Computed values

Cmcm SnSe(010) covered by Pnma TiSi(210)
functional: r²SCAN+rVV10
remark: this method failed a lab check: work of separation
work of separation: 0.718 J/m²

Fm-3m Ag(111) on I4/m CsAgO(110), fit 2
functional: r²SCAN+rVV10 with HSE06 band edges
remark: this method failed a lab check: a barrier's change between two metals on one substrate
electron barrier: 0.915 eV
hole barrier: 1.82 eV

interface of InGaAs (In content 31.25%) with Al₀.₁₂₅Ga₀.₈₇₅As₀.₇₅Sb₀.₂₅, strained to GaAs (001)
functional: HSE06+SOC
electron barrier from the first layer into the second: 0.422 eV
hole barrier from the first layer into the second: -0.202 eV
computed first layer's gap: 0.878 eV
computed second layer's gap: 1.10 eV

F4̄3m GaAs(111)B/R3m InSe(0001)
functional: r²SCAN+rVV10 with HSE06 band edges
valence offset (film less substrate): 1.35 eV
conduction offset (film less substrate): 1.54 eV

ML SnS contacted by Au(111)
functional: r²SCAN+rVV10 with HSE06 band edges
remark: this method failed a lab check: a barrier's change between two contacts, against spectra
electron barrier: 1.17 eV
hole barrier: 0.966 eV

CsAlO2 (space group Fd-3m)
functional: r2SCAN
volume: 16.8 Å³ per atom
experimental value: volume = 16.60 Å³/atom (diffraction)

Ni(111)/ZnO(101̄0)
functional: r²SCAN+rVV10 with HSE06 band edges
electron barrier: 0.347 eV
experimental value: Ni on ZnO: Schottky barrier for electrons = 0.613 eV (MBE film on sapphire, I-V)

Ni(111)/LaScO₃(100)
functional: r²SCAN+rVV10
spacing: 1.68 Å

Im-3m Nb(100) on I41/a SrWO4(001)
functional: r²SCAN+rVV10
remark: this method failed a lab check: work of separation
work of separation: 1.60 J/m²

Amm2 La₄O₄Se₃(100) covered by Fm3̄m CaSe(100)
functional: r²SCAN+rVV10
work of separation: 0.720 J/m²
shortest distance across: 2.37 Å
interface dipole: 0.431 eV

Pnma K2SO4(001) on Fd-3m Si(100), fit 2
functional: r²SCAN+rVV10 with HSE06 band edges
valence offset (film less substrate): -4.11 eV
conduction offset (film less substrate): 2.35 eV

P43212 ZnP2(001) on F-43m InP(100)
functional: r²SCAN+rVV10 with HSE06 band edges
valence offset (film less substrate): -0.0439 eV
conduction offset (film less substrate): 0.699 eV

MoTe₂/HfS₃ vdW heterojunction
functional: r²SCAN+rVV10 with HSE06 band edges
remark: this method failed a lab check: barrier for holes
hole barrier from the lower sheet into the upper: -1.45 eV

Re(0001) on Hf-ended SrHfO3(101) (orthorhombic perovskite structure)
functional: r²SCAN+rVV10 with HSE06 band edges
electron barrier: 2.43 eV

I4̄2m Cu₂CdSnTe₄(001) covered by P2₁/c Co₂Al₉(001)
functional: r²SCAN+rVV10
shortest distance across: 2.44 Å
interface dipole: -0.338 eV

Im3̄m Nb(110) on top of Fm3̄m LaN(100), fit 2
functional: r²SCAN+rVV10 with HSE06 band edges
remark: this method failed a lab check: a barrier's change between two metals on one substrate
electron barrier: -0.628 eV
hole barrier: 1.27 eV

Cr(110)/corundum-type In₂O₃(011̄2)
functional: r²SCAN+rVV10
spacing: 1.18 Å

P4̄m2 InGaP₂(112) [zincblende (110)] covered by Fm3̄m Pd(110), fit 4
functional: r²SCAN+rVV10
shortest distance across: 2.26 Å
interface dipole: 0.0476 eV

R3̄m B₆P(101̄1) covered by F4̄3m SiC(110)
functional: r²SCAN+rVV10
shortest distance across: 1.67 Å
interface dipole: -0.810 eV

Pcca BiGaO₃(001) covered by Fm3̄m Pt(110), fit 2
functional: r²SCAN+rVV10
shortest distance across: 1.99 Å
interface dipole: -0.374 eV

Pt(111)/Li₂O(110)
functional: r²SCAN+rVV10 with HSE06 band edges
electron barrier: 4.27 eV

Pm-3m BaZrO3(110) on I-42d CdGeAs2(101)
functional: r²SCAN+rVV10 with HSE06 band edges
valence offset (film less substrate): -2.68 eV
conduction offset (film less substrate): 1.55 eV

Pnma Sb₂S₃(100) covered by Fm3̄m BaO(100)
functional: r²SCAN+rVV10
work of separation: 0.344 J/m²
shortest distance across: 3.38 Å
interface dipole: -0.963 eV

PbO/ZrSe₃ vdW heterojunction
functional: r²SCAN+rVV10 with HSE06 band edges
remark: this method failed a lab check: barrier for holes
hole barrier from the lower sheet into the upper: -0.211 eV

Pnma GdAlO₃(001)/Fm3̄m K₂Se(110), fit 2
functional: r²SCAN+rVV10 with HSE06 band edges
remark: 4f levels left out
valence offset (film less substrate): -1.05 eV
conduction offset (film less substrate): 2.83 eV

Fm3̄m SrS(100) covered by Fm3̄m Au(111)
functional: r²SCAN+rVV10
shortest distance across: 2.69 Å
interface dipole: 2.00 eV

P2₁2₁2₁ KAs(001) covered by Fm3̄m Au(100)
functional: r²SCAN+rVV10
shortest distance across: 2.60 Å
interface dipole: 4.03 eV

F-43m AlAs(110) on Pnma SnSe(100)
functional: r²SCAN+rVV10
work of separation: 0.339 J/m²
shortest distance across: 2.50 Å
interface dipole: 0.572 eV

Fm3̄m Cu(111) covered by C2/m TiO(001), fit 4
functional: r²SCAN+rVV10
work of separation: 2.24 J/m²
shortest distance across: 2.22 Å
contact potential: -2.13 eV

I4̄2m Cu₂ZnGeSe₄(001) covered by P4/mmm CoPt(001)
functional: r²SCAN+rVV10
shortest distance across: 2.42 Å
interface dipole: -0.194 eV

R3̄c Al₂O₃(0001) covered by Imm2 Cu₂GeTe₃(010)
functional: r²SCAN+rVV10
shortest distance across: 2.59 Å
interface dipole: 0.140 eV

I4/m Hf5Te4(110) on P-4m2 InGaSb2(100) [zincblende (110)]
functional: r²SCAN+rVV10 with HSE06 band edges
remark: this method failed a lab check: a barrier's change between two metals on one substrate
electron barrier: 0.00891 eV
hole barrier: 0.104 eV